DFT results

## Zr2As (space group #139)
PBEsol results
mean density of states in a window of roughly ±0.2 eV centred on E_F: 0.593 states/eV per atom

## SrAg5 (space group P6/mmm), on the lattice of SrMg5
PBEsol results
remark: without LO-TO splitting
highest phonon wavenumber at q = 0 (without LO–TO splitting): 80 1/cm

## In4PAs2Sb (space group #82)
r2SCAN results
atomic volume: 29.3 Å3/atom

## ZrAgSn (space group #107)
PBEsol results
remark: without LO-TO splitting
highest phonon wavenumber at q = 0 (without LO–TO splitting): 168 1/cm

## Cu4TiTe4 (space group #121), at 4 GPa
r2SCAN results
length of lattice vector a: 5.828 Å
c-axis lattice parameter: 11.87 Å
ρ: 6.694 g/cm³
⟨d_NN⟩: 2.534 Å
smallest first-neighbour distance of copper: 2.513 Å
longest Cu–X distance (X = first-shell neighbor): 2.800 Å

## argyrodite Li6PO5Br
r2SCAN results
E_form: -2.39 eV atom⁻¹

## NaK3S2 (space group #115)
GAM results
E_form: -0.88 eV atom⁻¹

## NbZrSnSe6 (space group #146)
r2SCAN+rVV10 results
computed bandgap: 0.00 eV

## Hg3ZnSe2Te2 (space group R3m)
PBEsol results
remark: without LO-TO splitting
highest phonon wavenumber at q = 0 (without LO–TO splitting): 183 1/cm

## Ba2Mg2CuAg (space group #74)
r2SCAN results
mean density of states in a window of roughly ±0.4 eV centred on E_F: 0.710 states/eV per atom
highest Γ-point phonon frequency of the simulation cell: 232.2 1/cm
formation energy referenced to the P4/nmm phases of BaMgCu and BaMgAg: 4.665 meV atom⁻¹

## TiPtS2Se2 (space group #156)
r2SCAN-L results
computed bandgap: 0.20 eV

## PtS (space group #131), -1% uniaxial strain along [100]
PBEsol results
lowest optical phonon frequency at Γ (imaginary shown as negative): 107.4 1/cm
mean κ_lat (T = 300 K): 59.50 W/m-K
lattice thermal conductivity perpendicular to the c axis at 300 K: 59.23 W/m-K
c-axis lattice thermal conductivity at 300 K: 60.06 W/m-K
average κ_L at 300 K (isotopically pure): 61.86 W/m-K

## Mo2Ga (space group I4/mmm)
PBEsol results
mean density of states in a window of roughly ±0.2 eV centred on E_F: 0.848 states/eV per atom
average Fermi velocity: 3.292 10⁵ m/s
G_VRH: 94.23 GPa
modulus of elasticity (Hill average): 246.8 GPa
C11: 337.3 GPa
C12: 163.9 GPa

## La3AlS (space group #221)
PET-OMat-S (machine-learned potential) results
G_VRH: 25.50 GPa
modulus of elasticity (Hill average): 65.42 GPa
C11: 127.1 GPa
C12: 11.74 GPa
C44: 13.69 GPa
VRH Poisson's ratio: 0.283

## Nb5Mo3 (space group #123)
HSE12s results
lowest optical phonon frequency at Γ (imaginary shown as negative): 38.71 1/cm

## TiW2NbC4 (space group #25)
MACE-MPA-0 (machine-learned potential) results
E_form: -0.34 eV atom⁻¹

## zinc-blende CdTe, +3% uniaxial strain along [110]
PET-OMat-S (machine-learned potential) results
atomic volume: 36.7 Å3/atom
experiment: unstrained CdTe (F-43m): volume = 34.01 Å³/atom (diffraction)

## Ga5AlSb6 (space group #21)
PBEsol results
remark: without LO-TO splitting
highest phonon wavenumber at q = 0 (without LO–TO splitting): 312 1/cm

## Ni2AuCd (space group P4/mmm), +0.5% uniaxial strain along [100]
PET-MAD-S 1.6 (machine-learned potential) results
remark: without LO-TO splitting
highest phonon wavenumber at q = 0 (without LO–TO splitting): 224 1/cm

## CsNa2TaS4 (space group #121)
PBEsol results
C44: 6.10 GPa
VRH Poisson's ratio: 0.333
polycrystalline longitudinal elastic wave velocity v_l: 3.072 km/s
speed of sound (shear waves, polycrystal): 1.538 km/s
Debye temperature from elastic constants: 167.6 K

## CaIrCoSi2 (space group #119)
HSE06 results
C33: 209.5 GPa
C44: 90.29 GPa
VRH Poisson's ratio: 0.213
polycrystalline longitudinal elastic wave velocity v_l: 6.001 km/s
speed of sound (shear waves, polycrystal): 3.624 km/s
Debye temperature from elastic constants: 476.1 K

## Sc2Co2MnRuGe4 (space group #21)
PBEsol results
remark: not the ground state
polycrystalline longitudinal elastic wave velocity v_l: 5.419 km/s
speed of sound (shear waves, polycrystal): 2.627 km/s
Debye temperature from elastic constants: 355.1 K

## MgPd2Zn (space group #123)
HSE06 results
computed bandgap: 0.00 eV

## Sc2HfPd (space group #123)
r2SCAN results
ρ_ab (phonon-limited, 300 K): 47.08 μΩ·cm
c-axis resistivity due to electron-phonon scattering at 300 K: 127.4 μΩ·cm
λ_e-ph: 1.285
300 K electron mean free path: 2.536 nm

## BaAgBiSe3 (space group #11)
mTASK results
electron effective mass m*: 0.36 m_0

## Sr3CaBr8 (space group #139), +3% uniaxial strain along [001], other dimensions held
GW (G₀W₀@r2SCAN) results
computed minimum vertical band gap: 6.155 eV

## AgInSn (space group #46)
HSE06 results
mean density of states in a window of roughly ±0.2 eV centred on E_F: 0.339 states/eV per atom

## VMo3N4 (space group #164)
MACE-MPA-0 (machine-learned potential) results
G_VRH: 188.2 GPa
modulus of elasticity (Hill average): 489.1 GPa
C11: 625.0 GPa
C12: 281.1 GPa
C13: 265.6 GPa
C33: 799.9 GPa

## CaY2SnO6 (space group #146), +1.5% biaxial strain in the (10-10) plane
MACE-MPA-0 (machine-learned potential) results
remark: without LO-TO splitting
highest phonon wavenumber at q = 0 (without LO–TO splitting): 553 1/cm

## Al3GaP2As2 (space group Amm2), +1.6% uniaxial strain along [100]
r2SCAN results
static dielectric constant ε_0: 10.6

## YHBr2 (space group #194), +2.4% biaxial strain in the (0001) plane, other dimensions held
r2SCAN+D3(BJ) results
lowest optical phonon frequency at Γ (imaginary shown as negative): 16.85 1/cm

## Ga2IBr3 (space group Cm)
PBE0 results
remark: doubtful: it includes the strain energy of another functional's geometry
formation energy referenced to the C2/m phases of GaI2 and GaBr2: 3.431 meV atom⁻¹